DFT results

Compound; Symmetry; Theory; Mean atomic volume [Å3/atom]; lab value
Lu2TaNbO8; P2; DFT (PBEsol); 11.7; -
fcc rhodium; -; LAK; 14.5; volume = 13.75 Å³/atom (diffraction)
Mg3Au2AgY3; Amm2, No. 38; r2SCAN meta-GGA; 22.7; -
Sn2GeSi11C2; Cm, No. 8; DFT (PBE); 19.6; -
ZnMg3S2O2; Cmmm, No. 65; SevenNet-0 (machine-learned potential); 14.1; -
B1 cadmium selenide; -; DFT-LDA; 21.5; CdSe (P63mc): volume = 28.05 Å³/atom (diffraction)
zinc-blende GaP; F-43m; DFT (PBEsol); 20.1; volume = 20.24 Å³/atom (diffraction)
NiPtFeMn; P4mm, No. 99; MACE-MPA-0 (machine-learned potential); 13.3; -